First-principles data

Within PBEsol+DMFT at 600 K with a fixed double counting, paramagnetic, Cu₃Co₂Se₄ (P4̄2m, no. 111) (double counting: fixed, bands: pbesol, kelvin: 600) is found to have a computed paramagnetic-phase band gap from dynamical mean-field theory of 0.0 eV, a DFT+DMFT mass enhancement factor of 2.62, an electronic specific heat coefficient γ per formula unit from dynamical mean-field theory of 61.4 mJ/(mol K²), a maximum persistent local moment μ_loc (one Cartesian component, paramagnetic DMFT) of 1.35 Bohr magnetons and a maximum instantaneous local moment along a single axis (DMFT) of 1.86 Bohr magnetons. NiBTe₃ (P1̄, no. 2) was studied in r2SCAN+rVV10, where its ΔEf equals -0.09 eV atom⁻¹. BiAl(BO3)2 (C2) was studied in AFQMC on cohesion (with the RPA's size correction), where its cohesive energy from auxiliary-field quantum Monte Carlo equals 5.94 eV atom⁻¹ and its proportion of the cohesion energy arising from correlation effects equals 32 %. Within r2SCAN, BaMn₃Se₄ (I4̄2m, no. 121) is found to have a ΔEf of -1.21 eV atom⁻¹. Within PBEsol, a (213̄0)-oriented surface of NbWFe₄ (P6₃mc, no. 186) is found to have a γ_surf of 3.40 J/m2. Within r2SCAN, HfNbMn₃Ga (P6₃mc, no. 186) is found to have a net magnetic moment μ of 0.00 Bohr magnetons per atom. Ba₃ScInN₄ (P2₁/c, no. 14) was studied in r2SCAN, where its computed lowest direct bandgap equals 2.07 eV. Within r2SCAN, TaAu₂ (I4/mmm, no. 139) is found to have a ΔEf of -0.08 eV atom⁻¹. SnMo₂Se₅ (P2₁/c, no. 14) was studied in r2SCAN+rVV10, where its density ρ equals 6.45 g/cm^3, its E_hull (compound itself excluded from the hull) equals 20 meV atom⁻¹ and its atomization energy per atom equals 4.29 eV atom⁻¹. Within r2SCAN+rVV10, NdPd₃H₄ (Pm3̄n, no. 223) is found to have a ΔEf of -0.40 eV atom⁻¹. Within r2SCAN+U, columbite-type NiV₂O₆ (Pbcn, no. 60) is found to have a bulk modulus of 168 GPa. Within r2SCAN, Zn₄CO (P3̄m1, no. 164) is found to have a ΔEf of -0.19 eV atom⁻¹. CrNbWO₆ (P4₂nm, no. 102) was studied in r2SCAN+U, where its V/N equals 10.9 Å^3/atom. Ti5MnSb2 (I4/mcm) was studied in r2SCAN, where its V/N equals 17.7 Å^3/atom. Rb₂PbSn (C2/c, no. 15) was studied in HSE06, where its computed lowest direct bandgap equals 1.12 eV. Within r2SCAN+rVV10, a (0001)-oriented surface of TlZr₃F₁₃ (P3̄m1, no. 164) is found to have a γ_surf of 0.25 J/m2. Within r2SCAN+D4, SbAs (R3̄m, no. 166) is found to have a V/N of 28.3 Å^3/atom. Within r2SCAN+rVV10, Rh2WO7 (P21) (remark: the magnetic order is undecided) is found to have a maximum on-site magnetic moment of 0.38 Bohr magnetons, a saturation magnetisation μ_0M_s of 0.18 T, a magnitude of the spin polarisation P at the Fermi energy of 12 % and an energetic preference for ferromagnetism over the lowest-lying alternative ordering of 0.0 meV per magnetic atom. SrBe₃O₄ (P6̄2c, no. 190) was studied in r2SCAN, where its V/N equals 10.2 Å^3/atom. As measured, it has a volume of 10.21 Å³/atom (diffraction). A (101)-oriented surface of Ba₂CuHgO₄ (P4/mmm, no. 123) was studied in r2SCAN, where its γ_surf equals 0.69 J/m2. Li₂CuO₂ (Immm, no. 71) was studied in r2SCAN+U, where its ΔEf equals -1.61 eV atom⁻¹. Measurements on Li2CuO2 (Immm) find a formation enthalpy of -780.6 kJ/mol (powder, 298 K, HCl solution calorimetry at room temperature). Within r2SCAN+rVV10, CrZrSe3F (C2/m) is found to have a ΔEf of -1.73 eV atom⁻¹. Within r2SCAN+rVV10, Sr₃Mn₂Sb₂Te₂ (R3̄m, no. 166) is found to have a maximum on-site magnetic moment of 4.27 Bohr magnetons, a saturation magnetisation μ_0M_s of 0.00 T and an energetic preference for ferromagnetism over the lowest-lying alternative ordering of -208 meV per magnetic atom. Within r2SCAN, the (10-1) surface of TiNbAs2 (P21/m) is found to have a work function Φ of 4.33 eV.